Crystal  Space group  Case  experimental value  Method  Remark  VBM depth below vacuum [eV]
MgBrI  P3m1  sheet, 3 layers  -  DFT (r2SCAN)  doubtful  6.49
Ge2N2O  #36  (010) face, 11.6 Å slab  -  DFT (LDA)  -  6.79
HfGeO4  #65  (010) face, 6.7 Å slab  -  DFT (PBEsol)  -  7.58
wurtzite AlP  P63mc  (11-20) surface, 9.7 Å film  -  hybrid DFT (HSE06)  -  6.29
indium gallium antimonide (InGaSb2)  #156  (11-20) face, 4.5 Å slab  -  DFT (PBE)  -  4.85
rhombohedral MoS2  -  nanosheet, 1L  MoS2 (2H monolayer, P63/mmc): ionisation energy 6.02 eV (monolayer, UPS)  hybrid DFT (HSE06)  doubtful: the step to a band edge, which was taken from another method's bands, may not hold here  6.35
Hf4SeS7  -  nanosheet  -  HSEsol  -  6.76
Sn2Ge3Se2Te3  #8  (010) face, 6.3 Å slab  -  DFT (PBE)  -  4.43